DFT results

YbKBr3 in #221, -0.75% biaxial strain in the (111) plane | MACE-MPA-0 (machine-learned potential) | V/N 37 Å³/atom
anticotunnite Li2O, -1.5% biaxial strain in the (100) plane | rigid-ion Morse (force field) | V/N 8 Å³/atom; vs observed: unstrained Li2O (Fm-3m): volume = 8.18 Å³/atom (diffraction)